Simulation summary

crystal	space group	system	theory	remark	result	experiment
PtIrAl	P3m1	-	PET-OMat-S (machine-learned potential)	-	shear modulus (Hill average) 92.58 GPa; Young's modulus (Hill average) 242.7 GPa; elastic constant C11 353.6 GPa; elastic constant C12 151.7 GPa; elastic constant C13 122.5 GPa; elastic constant C33 423.7 GPa	-
2H-SiC	P63mc	(0001)-plane biaxial strain: +1.5%, cell clamped out of plane	PBE0@PBE	-	computed band gap 4.0 eV	unstrained SiC (P63mc): band gap 3.33 eV (optical)
BiInSe3	-	nanosheet, in-plane εxx = εyy = +1.6%	PBE+SOC	-	computed band gap 0.8 eV	-
orthorhombic CoB	Pnma	-3.6% axial strain in the [100] direction	DFT-LDA	-	energy relative to the unstrained cell 10.56 meV/atom; uniaxial stress, positive in tension -12.98 GPa	-
orthorhombic GeSi2O6	C222	ε = +1% along [001], all other strain components zero	GLLB-SC	-	mean electron effective mass 0.60 m_e	-
Co2RhO4	Cm	-	r2SCAN meta-GGA	-	largest spin moment on one atom 2.690 μB	-
Al4PSb3	P-4m2	-	HSE06@PBE	-	computed smallest direct gap 1.403 eV	-
tetragonal GeSb2S4	I-4m2	-	optB86b-vdW	doubtful: it includes the strain energy of another functional's geometry	energy relative to the R3m structure 45.56 meV/atom	-
hexagonal ordered Hf0.5Zr0.5N	P-6m2	same cell size and shape as HfTiN2	rSCAN	-	density of states at the Fermi level 0.236 states/eV per atom	-
monoclinic WMo2S6	Cm	-	PBE+D3(BJ)	-	volume 17 Å³/atom	-
hexagonal YRu3GaBi	P-6m2	-	GGA-PBE	doubtful	spin polarisation near the Fermi level -17.28 %	-
orthorhombic CrFe2	Fmmm	-0.5% isotropic strain within the (001) plane	MEAM (force field)	-	volume 12 Å³/atom	-
rhombohedral ordered Al0.5Ga1.5O3	R3	-1.6% isotropic strain within the (10-10) plane	GGA-PBEsol	-	energy relative to the unstrained cell 6.383 meV/atom; mean in-plane stress, positive in tension -6.548 GPa	-
WMoS2Se2	P3m1	-1% uniaxial strain along [11-20]	DFT-LDA	-	computed band gap 0.7 eV	WMoS2Se2 (alloy, P63/mmc): optical gap 1.74 eV (nanostructure, UV-Vis absorbance)
Ti3MoSi4	Pmmm	-2.25% biaxial strain in the (010) plane, other dimensions held	GGA-PBEsol	-	mean distance to the nearest neighbour 2.503 Å; shortest distance from Si to its first shell of neighbours 2.493 Å; longest distance from Si to its first shell of neighbours 2.842 Å	-
trigonal CrFeAs2	P-3m1	+1.5% isotropic strain within the (0001) plane	r2SCAN meta-GGA	-	net magnetic moment 1.2 μB/atom	-